First-principles data

When V2AlScO8 (I-4m2, #119) is calculated with HSE06, the average volume per atom is 11 Å³/atom.
When SnTiZn2O6 (R3, #146) is calculated with optPBE-vdW, the average volume per atom is 11 Å³/atom.
When Pd4Ni2La2B (I4/mmm, #139) is calculated with MACE-MPA-0 (machine-learned potential), the average volume per atom is 17 Å³/atom.
When In4GaAs5 (R3m) is calculated with PET-OMAD-S (machine-learned potential), the average volume per atom is 27 Å³/atom.
When La4Fe2AlGaC2 (I4/mmm) is calculated with PBEsol, the average volume per atom is 20 Å³/atom.
When TiNi6Ge6 (P6/mmm) is calculated with MACE-MPA-0 (machine-learned potential), the average volume per atom is 13 Å³/atom.
We ran PBEsol on Cd3HgS2SeTe (Amm2) and found that its average volume per atom is 28 Å³/atom.
When MgZnPt6 (Fm-3m) is calculated with HSE06, the average volume per atom is 15 Å³/atom.
We ran HSE06 on ZrAgYS4 (Imma, #74) and found that its average volume per atom is 24 Å³/atom.
We ran r2SCAN on Y2BaS3 (P-3m1, #164) and found that its average volume per atom is 24 Å³/atom.
We ran PBEsol on SrSnF6 (P312) and found that its average volume per atom is 17 Å³/atom.
We ran MACE-MPA-0 (machine-learned potential) on Sn3TeSe3 (P21/m) and found that its average volume per atom is 31 Å³/atom.
When Ag2ZnMgCs2S4 (C222, #21) is calculated with MACE-MPA-0+D3(BJ) (machine-learned potential), the average volume per atom is 26 Å³/atom.
When Co2Cu2Lu2As3P (C2, #5) is calculated with r2SCAN, the average volume per atom is 15 Å³/atom.
When BSi2As (I-42d, #122) is calculated with PET-MAD-S 1.6 (machine-learned potential), the average volume per atom is 16 Å³/atom.
When OsO2Br2 (Fmmm, #69) is calculated with rev-vdW-DF2 (remark: doubtful: it relaxed to a cell whose proportions differ from the given one's by over 8%), the average volume per atom is 21 Å³/atom.
When AuRhBa2N (P4/mmm, #123) is calculated with r2SCAN, the average volume per atom is 25 Å³/atom.
When SnGe5SSe5 (Pm, #6) is calculated with r2SCAN, the average volume per atom is 24 Å³/atom.
We ran PET-OMat-S (machine-learned potential) on Zn4La3Mg (R-3m, #166) and found that its average volume per atom is 25 Å³/atom.
We ran vdW-DF3-opt1 on ZrSe5 (Cmcm, #63) and found that its average volume per atom is 26 Å³/atom.
When Ga3InAs2Sb2 (Fmm2, #42) is calculated with PET-MAD-S 1.6 (machine-learned potential), the average volume per atom is 27 Å³/atom.
We ran PBEsol on ZrNiP2 (P4/nmm, #129) and found that its average volume per atom is 14 Å³/atom.
When MoCrCaO6 (Cm, #8) is calculated with r2SCAN, the average volume per atom is 15 Å³/atom.
When BiSeI (P21/m) is calculated with rVV10, the average volume per atom is 36 Å³/atom. Measurements on BiSeI (Pnma) find a volume of 32.34 Å³/atom (293 K, diffraction).
We ran r2SCAN on Cd3Mg3SeSTe4 (Cm, #8) and found that its average volume per atom is 31 Å³/atom.
We ran PBEsol on Zn3Be3Si5GeAs12 (P1, #1) and found that its average volume per atom is 20 Å³/atom.
We ran r2SCAN on Ag3Pd2Mg4 (P-3m1, #164) and found that its average volume per atom is 17 Å³/atom.
When MoWNbTa (Cmmm, #65) is calculated with PBEsol, the average volume per atom is 16 Å³/atom.
When Ag2CaSiSe4 (I222, #23) is calculated with HSE06, the average volume per atom is 25 Å³/atom.
When In4Ir5Fe (P4/mmm, #123) is calculated with MACE-MPA-0 (machine-learned potential), the average volume per atom is 16 Å³/atom.
We ran r2SCAN on IrCu2In3 (C2/m) and found that its average volume per atom is 17 Å³/atom.
We ran HSE06 on Sn4Au3InSr2 (P-4m2, #115) and found that its average volume per atom is 26 Å³/atom.